First-principles data

Task: estimate the MACE-MPA-0 (machine-learned potential) result for Ba2SrCaTi4O12 (Imm2).
Answer: maximum zone-centre phonon frequency ω_max of the modelled cell 808.1 1/cm

Task: estimate the LDA result for a zinc-blende ZnS(110) slab (11.4 Å slab).
Answer: ionization potential 6.28 eV
Measurements on it find an ionisation energy of 7.5 eV ((110) face, photoemission).

Q: What does PBE give for ordered Sc0.5Al0.5N (P4/mmm)?
A: The enthalpy of formation is -1.37 eV/atom.

Task: estimate the PBE+D3 result for a two-dimensional (2D) nanosheet of tin diselenide (SnSe2).
Answer: E_vac − E_CBM 5.31 eV